According to DFT-HSE06, Zr₄InGa (space group #97) has a computed energy gap of 0.00 eV.
At the DFT-HSE06 level, NaSr₂LaSe₄ (space group #10) (biaxial ε∥ = -1%, (001) plane) shows a computed energy gap of 2.23 eV.
At the DFT-HSE06 level, HfNb₅N₆ (space group #187) (remark: doubtful: it includes the strain energy of another functional's geometry) shows a ΔHf of -1.32 eV per atom.
At the LAK level, Al₃PSb₂ (space group #156) (lattice parameters set to Ga₃PSb₂ values) shows a computed minimum direct band gap of 1.007 eV.
In experiments on Pd2Si (P-62m), a = 6.493 Å (Fe2P type) and the density is 9.46 g/cm³ (hexagonal, large cell). At the DFT-r2SCAN level, Pd2Si (space group P-62m) shows a length of lattice vector a of 6.475 Å, a lattice parameter c of 3.496 Å, a density of 9.455 g/cm3, an average nearest-neighbor distance ⟨dNN⟩ of 2.461 Å and a shortest Pd–X distance (X any atom) of 2.411 Å.
According to DFT-PBEsol, Sc2OS2 (space group Cmc21) has a computed minimum direct band gap of 1.843 eV.
According to DFT-HSE06, Sc₂SiGeO₇ (space group #8) (biaxial ε∥ = -0.75%, (001) plane) has a computed energy gap of 6.51 eV.
Measurements on Mg2SiO4 (forsterite, Pnma) find a thermal conductivity of 5.12 W/(m K), a thermal conductivity of 5.13 W/(m K) (295 K) and a thermal conductivity of 5.03 W/(m K) (293 K). At the DFT-PBEsol level, Mg2SiO4 (space group P-3m1) shows a frequency of the lowest Γ-point optical mode (negative values denote imaginary frequencies) of 145.4 cm^-1, a directionally averaged lattice thermal conductivity κL at 300 K of 8.236 W m⁻¹ K⁻¹, a basal-plane (⊥ c) lattice thermal conductivity at T = 300 K of 5.712 W m⁻¹ K⁻¹, a c-axis phonon thermal conductivity κph at T = 300 K of 13.29 W m⁻¹ K⁻¹ and a lattice thermal conductivity (κxx + κyy + κzz)/3 at 300 K with one isotope per element of 8.382 W m⁻¹ K⁻¹.
According to DFT-HSE06, In3AlSe6 (space group R3) (+0.75% biaxial strain in the (0001) plane) has a computed energy gap of 0.41 eV.
According to DFT-PBEsol, Ta₂Pt₃ (space group #139) has a density of 19.37 g/cm3, an average nearest-neighbor distance ⟨dNN⟩ of 2.715 Å, a length of lattice vector a of 3.392 Å, a lattice parameter c of 14.11 Å and an average distance from the Ta site to its 14 nearest neighbors of 2.968 Å.
At the WC level, Ag₂Cu₃Ge (space group #166) shows a N(E) within ~0.2 eV of EF of 0.320 states/eV per atom.
According to AM05, CaMg₂N₂O₈ (space group #147) has a computed minimum direct band gap of 5.104 eV.
At the DFT-PBEsol level, Pd5In (space group R32) shows a ΔHf of -0.30 eV per atom.
According to r²SCAN+D3(BJ), Ba6InGaO10 (space group I-42m) (+3% biaxial strain in the (001) plane) has an atomic volume of 18.1 Å3/atom.
According to TPSS, MoSi (space group #198) (lattice parameters set to VSi values) has a N(E) within ~0.2 eV of EF of 0.607 states/eV per atom.
According to BLYP, NaSe (space group R3m) has a computed energy gap of 0.27 eV.
In experiments on HfO2 (P21/c) at ambient pressure, the highest zone-centre phonon is 773 cm⁻¹ (Raman scattering). At the PET-OMAD-S (machine-learned potential) level, monoclinic HfO2 (space group P21/c) (at 4 GPa) (remark: without LO-TO splitting) shows a highest phonon wavenumber at q = 0 (without LO–TO splitting) of 755 cm^-1.
At the DFT-HSE06 level, ScPdZn (space group #63) (remark: doubtful: it includes the strain energy of another functional's geometry) shows a ΔHf of -0.83 eV per atom.
At the DFT-r2SCAN level, Sc₃Ag₂Zn (space group #123) shows an elastic stiffness coefficient c33 of 115.6 GPa, an elastic stiffness coefficient c44 of 55.73 GPa, a Poisson's ratio (Voigt–Reuss–Hill average) of 0.300, an aggregate compressional wave velocity VP of 4.846 km s⁻¹, a polycrystalline transverse sound velocity of 2.589 km s⁻¹ and a θD from elastic constants of 320.3 K.
As measured, unstrained CaAg2 (Imma) has a volume of 23.05 Å³/atom (diffraction). At the DFT-r2SCAN level, CaAg₂ (space group #74) (biaxial ε∥ = -1.5%, (010) plane) shows an atomic volume of 22.6 Å3/atom.
At the WC level, PbZn4SSe4 (space group I-4m2) (remark: doubtful) shows a mh* (harmonic average over directions) of 0.865 m_e.
At the DFT-PBEsol level, Ba3Sr3AsP2Br3 (space group Cm) shows a bulk modulus K of 31 GPa.
At the DFT (LDA) level, Ti₃S₂Te₄ (space group #156) (pressurized to 4 GPa) shows a N(E) within ~0.2 eV of EF of 0.453 states/eV per atom.
At the MACE-MPA-0 (machine-learned potential) level, WSiC₂ (space group #31) (remark: without LO-TO splitting) shows a highest phonon wavenumber at q = 0 (without LO–TO splitting) of 669 cm^-1.
According to DFT-r2SCAN, In₂Al₂P₃As (space group #115) has an atomic volume of 23.6 Å3/atom.
According to DFT-PBEsol, BeZn₃Se₄ (space group #6) (biaxial ε∥ = +0.8%, (010) plane) has an elastic strain energy of 1.077 meV per atom and a mean biaxial stress (tension positive) of 1.028 GPa.
According to MACE-MPA-0 (machine-learned potential), Pd5Sn (space group R32) (on the lattice of Au5Sn) has a frequency of the lowest Γ-point optical mode (negative values denote imaginary frequencies) of 35.57 cm^-1.
At the DFT-r2SCAN level, W2Mo2SiGe7 (space group I4mm) shows a ΔHf of -0.02 eV per atom.
At the DFT-HSE06 level, Zn₂Sn₂P₃As (space group #5) (remark: doubtful: it includes the strain energy of another functional's geometry) shows a ΔHf of -0.25 eV per atom.
According to G0W0+BSE, MgCN₂ (magnesium cyanamide) (space group #194) ([1-100]–[0001] shear strain: +4.5%) has a binding energy Eb of the lowest-energy direct exciton of 1.246 eV and an index of refraction at 589 nm (excitons included) of 1.823.
At the r²SCAN+D3(BJ) level, Li₂Ba₂ZrS₅ (space group #12) shows a conduction-band effective mass of 0.56 m_e.
At the optB86b-vdW level, Hf3ZrTa4N4 (space group I4mm) (remark: doubtful: it includes the strain energy of another functional's geometry) shows an enthalpy of mixing ΔH_mix from the P4/nmm end members ZrTaN and HfTaN of 0.982 meV per atom.